Simulation summary

Compound & Symmetry & Theory & Remark & Highest optical phonon frequency at Γ [cm⁻¹] & experiment \\
\hline
SO2 & Aea2 & DFT-LDA & without LO-TO splitting & 1204 & highest zone-centre phonon = 1322 cm⁻¹ (infrared absorption) \\
elpasolite CuNaK2F6 & - & HISS & without LO-TO splitting & 555 & - \\